First-principles data

crystal & symmetry & system & functional & remark & result & experiment \\
\hline
RbScGaF7 & Amm2 & - & MVS & - & calculated direct gap Eg,dir 6.268 eV & - \\
CdHg2ZnS4 & P3m1 & - & DFT-r2SCAN & - & elastic stiffness constant C13 45.99 GPa; elastic stiffness constant C33 112.0 GPa; elastic stiffness constant C44 15.01 GPa; polycrystalline Poisson's ratio ν (Hill average) 0.369; vL (polycrystal) 3.750 km/s; polycrystalline transverse sound velocity 1.708 km/s & - \\
W2Co3PtNi2 & Pmm2 & +1.5% axial strain in the [001] direction & AM05 & - & density of electronic states g(E) within roughly 0.2 eV on either side of the Fermi level 0.775 states/eV per atom & - \\
C2H3P & Cmc2_1 & at p = 4.5 GPa & vdW-DF-C09 & - & mean atomic volume 9.4 Å3/atom & - \\
YSO & Cm & - & SCAN+rVV10 & - & calculated direct gap Eg,dir 2.852 eV & - \\
Sn3GeSi8 & Cm & -0.75% axial strain in the [001] direction & DFT (LDA) & - & density of electronic states g(E) within roughly 0.4 eV on either side of the Fermi level 0.090 states/eV per atom; strain energy 0.413 meV per atom; uniaxial tensile stress (negative in compression) -0.773 GPa & - \\
CsSnI3 & Cmcm & - & DFT-HSE06 & - & mean atomic volume 46.3 Å3/atom & CsSnI3 (Pnma): volume 43.59 Å³/atom (300 K, diffraction) \\
LaIrSbO6 & P-31m & - & DFT-HSE06 & - & maximum atom-resolved spin moment 0.607 μ_B & - \\
MnCo2Mg3 & P4/mmm & - & DFT-PBEsol & - & elastic stiffness constant C13 69.68 GPa; elastic stiffness constant C33 123.2 GPa; elastic stiffness constant C44 75.96 GPa; maximum atom-resolved spin moment 3.271 μ_B; polycrystalline Poisson's ratio ν (Hill average) 0.328 & - \\
Ti2TaRh & Ama2 & - & DFT-PBEsol & - & mean atomic volume 15.6 Å3/atom & - \\
C4H4N2O3 & P-1 & at 6 GPa & r²SCAN+D4 & - & directional harmonic mean hole mass ⟨1/mh*⟩⁻¹ 2.440 m₀ & - \\
Zr3S2Se2Te2 & P-3m1 & P-3m1-ordered, unlike-pair fraction 0% & rev-vdW-DF2 & - & calculated band-gap energy 0.00 eV & - \\
ZrOsCoGa & F-43m & - & PET-OMat-S (machine-learned potential) & - & vL (polycrystal) 4.952 km/s; polycrystalline transverse sound velocity 2.486 km/s; θD from the mean sound velocity 336.1 K & - \\
ZrNb4N5 & C2/m & - & DFT-r2SCAN & - & density of electronic states g(E) within roughly 0.2 eV on either side of the Fermi level 0.375 states/eV per atom & - \\
CoPd2 & I4/mmm & - & DFT (LDA) & - & magnetic moment per atom 0.89 μ_B/atom & - \\
Fe6PtGe & P4/mmm & - & DFT-PBEsol & doubtful & c lattice constant 6.818 Å & - \\
MnFe3Co3 & Fmm2 & +1.2% axial strain in the [010] direction & DFT-HSE06 & - & density of electronic states g(E) within roughly 0.2 eV on either side of the Fermi level 0.293 states/eV per atom; spin polarisation of the electronic states near the Fermi level -18.12 %; maximum atom-resolved spin moment 3.800 μ_B & - \\
NaCa2Ga4 & Immm & - & DFT-r2SCAN & - & mean atomic volume 23.7 Å3/atom & - \\
Hf3W2C2N3 & R3m & - & DFT-PBEsol & - & crystallographic density Dx 14.48 g/cm^3; mean NN distance 2.204 Å; cell parameter a 3.194 Å; c lattice constant 37.74 Å; average W-site bond length (6 nearest neighbors) 2.189 Å & - \\
AgZn5 & F-43m & - & PET-OMAD-S (machine-learned potential) & - & K0 92 GPa & - \\
SrBa2PbTe4 & P2/m & - & DFT-PBEsol & - & mean atomic volume 38.3 Å3/atom & - \\
FeSn2TaO8 & Immm & - & DFT-HSE06 & not the ground state & maximum atom-resolved spin moment 4.186 μ_B & - \\
CrNi6Ge & P4/mmm & - & DFT-PBEsol & - & density of electronic states g(E) within roughly 0.2 eV on either side of the Fermi level 0.931 states/eV per atom; spin polarisation of the electronic states near the Fermi level 58.04 %; maximum atom-resolved spin moment 1.711 μ_B & - \\
ZrV3S5Te3 & P3m1 & - & DFT (LDA) & - & magnetic moment per atom 0.16 μ_B/atom & - \\